Computed values

InLaYAl (F-43m) by PET-MAD-S 1.6 (machine-learned potential) (remark: without LO-TO splitting) → highest-frequency Γ mode without LO–TO splitting 183 cm-1
Sc3As2S (Immm), at 20 GPa by HISS (remark: without LO-TO splitting) → highest-frequency Γ mode without LO–TO splitting 383 cm-1
RbAgI₂O₆ (Pm) by r2SCAN (remark: without LO-TO splitting) → highest-frequency Γ mode without LO–TO splitting 800 cm-1
α-TiPt, +2% biaxial strain in the (001) plane by r2SCAN (remark: without LO-TO splitting) → highest-frequency Γ mode without LO–TO splitting 237 cm-1
W₃MoS₄O₄ (Pm), -2% uniaxial strain along [100] by r2SCAN+D3(BJ) (remark: without LO-TO splitting) → highest-frequency Γ mode without LO–TO splitting 655 cm-1
NaFePb₂O₆ (R3) by r2SCAN (remark: without LO-TO splitting) → highest-frequency Γ mode without LO–TO splitting 610 cm-1
Ti2CoAl3 (R-3m) by PBEsol (remark: without LO-TO splitting) → highest-frequency Γ mode without LO–TO splitting 546 cm-1
thortveitite-type In₂Si₂O₇, +2% uniaxial strain along [001], other dimensions held by HSE06 (remark: without LO-TO splitting) → highest-frequency Γ mode without LO–TO splitting 1137 cm-1; vs measured: unstrained In2Si2O7 (C2/m): highest zone-centre phonon = 1175 cm⁻¹ (infrared spectroscopy)
Ca₃AlN₃ (P4/mmm), +2% uniaxial strain along [001], other dimensions held by PET-OMAD-S (machine-learned potential) (remark: without LO-TO splitting) → highest-frequency Γ mode without LO–TO splitting 924 cm-1
Y4S (R-3m) by PBEsol (remark: without LO-TO splitting) → highest-frequency Γ mode without LO–TO splitting 318 cm-1
Ba₂Ag₅SbSe₅S (Cm) by PBEsol (remark: without LO-TO splitting) → highest-frequency Γ mode without LO–TO splitting 234 cm-1
Lu₂Si₂O₇ (P2₁/c) by r2SCAN (remark: without LO-TO splitting) → highest-frequency Γ mode without LO–TO splitting 1151 cm-1